DFT results

Crystal; Space group; System; Theory; Remark; Computed electronic band gap [eV]; observed
Cu4FeAl3O8; R-3m; -; r²SCAN+U; -; 1.8; -
BeSiO3; R-3c; -; HSE; -; 8.1; -
cadmium(II) telluride; -; -; HSE06+D3; -; 1.7; band gap 1.44 eV (cubic, direct)
Mo4SeF16; P-1; -; r²SCAN+U+rVV10; -; 3.9; -
CoInF7; P4/nmm; -; r²SCAN+U+rVV10; -; 1.9; -
Rh2WO7; P21; -; r²SCAN+rVV10; -; 0.0; -
TaNb2O5; P1; -; r²SCAN; -; 0.4; -
β-potassium silyl; -; -; HSE; -; 2.8; -
LaMoN3; R-3; -; HSE; -; 2.5; -
ZnSeF6; P-1; -; r²SCAN+rVV10; -; 5.1; -
V2SiO4; Imma; -; HSE; -; 2.9; -
Ho2(SO4)3; C2; -; r²SCAN+rVV10; 4f levels left out; 5.3; -
NaInPo2; R-3m; -; r²SCAN; -; 0.0; -
Cd4TeSeS2; I-42m; -; r²SCAN+rVV10; -; 1.1; -
germanium disulphide; I-42d; -; DD-r²SCANH with spin-orbit coupling; -; 3.5; GeS2 (amorphous): optical gap 3.07 eV (298 K, Tauc gap)
Mn2C; Pnnm; -; r²SCAN; -; 0.0; -
B17C5; C2; -; HSE; -; 3.8; -
Cu2TaO4; P-1; -; r²SCAN; -; 0.6; -
magnesium telluride; P63/mmc; -; an optimally tuned hybrid with spin-orbit coupling; -; 1.9; MgTe (phase not stated): band gap 3.49 eV
YAsO4; Cmcm; -; DD-RSH-CAM with spin-orbit coupling; -; 8.1; -
orthorhombic silver indium disulfide; -; -; HSE; -; 1.6; band gap 1.94 eV (powder, diffuse reflectance)
FeRuO4; P21/c; -; HSE; -; 1.6; -
K2NaSb; P63/mmc; -; HSEsol; -; 1.0; -
Cs4Sb2IBrCl10; P4mm; -; HSEsol; -; 0.9; -
Ta3B; P2/m; -; r²SCAN; -; 0.0; -
KGa2Te6Cl9; P1; start: HSE06; GW (G₀W₀@HSE06); -; 3.2; -
Zr2N2Te; P-3m1; -; HSE; -; 0.0; -
HoOCl; Pmmn; -; r²SCAN+rVV10; 4f levels left out; 5.5; -
thorium ditelluride; Pnma; -; HSE; -; 0.5; -
Pt2O2(SeO3); Cmcm; -; r²SCAN+rVV10; -; 0.2; -
VS; P63/mmc; -; r²SCAN; -; 1.2; -
TeSeO4; Ima2; -; HSE; -; 4.2; -